Computed values

crystal  space group  method  Ir spin moment [Bohr magnetons]  observed
B2 YIr  -  DFT-PBE  0.00  -
α-Li2IrO3  C2/m  revPBE+D3  0.47  ordered moment 0.4 μB (for Ir, 5.9 K, neutron powder diffraction)
sodium iridate  C2/m  r²SCANh  0.47  ordered moment 0.22 μB (for Ir, zigzag order, neutron diffraction)